Simulation summary

## RuFrF6 (No. 148)
HISS results
net spin moment: 0.38 μ_B/atom

## β-tungsten monoboride (No. 63), under uniaxial strain of +2.4% in the [010] direction, other dimensions fixed
PET-OMat-S (machine-learned potential) results
lowest optical phonon frequency at Γ (imaginary shown as negative): 140.5 cm^-1

## PbSr3Se4 (No. 123)
r2SCAN results
volume per atom: 30.5 Å³ per atom

## Sn3Ba2O8 (No. 12), -1.5% equibiaxial strain in (001)
SevenNet-l3i5 (machine-learned potential) results
volume per atom: 16.6 Å³ per atom

## Pd3Mg2Sb (No. 164), +2.4% equibiaxial strain in (0001)
HSE06 results
calculated energy gap: 0.00 eV

## GaAuSe2 (No. 84), +1% equibiaxial strain in (110)
PET-OMat-S (machine-learned potential) results
volume per atom: 34.9 Å³ per atom

## PtFrH2 (No. 63)
r2SCAN+D3(BJ) results
enthalpy of formation: -0.32 eV/atom

## alpha-titanium, +2.4% equibiaxial strain in (10-10)
AM05 results
calculated energy gap: 0.00 eV
experiment: unstrained Ti (P63/mmc): band gap = 0 eV (a metal, no gap)

## RuGe (No. 221)
PBEsol+DMFT results
max. long-lived d moment (PM state): 0.000 Bohr magnetons
maximum instantaneous local moment of a d shell: 1.444 Bohr magnetons
QP mass enhancement: 1.087

## SiGeO4 (No. 1)
PBEsol results
mean high-frequency relative permittivity: 2.495
directionally averaged long-wavelength refractive index: 1.579

## CdMgSTe (No. 25), -3% equibiaxial strain in (001)
rSCAN results
calculated energy gap: 1.29 eV

## TaRhAu2 (P4/mmm), on the lattice of TaRhNi2
PBEsol results
bulk resistivity × MFP, basal plane: 7.529 10⁻¹⁶ Ω m²
out-of-plane (c-axis) ρλ product: 7.440 10⁻¹⁶ Ω m²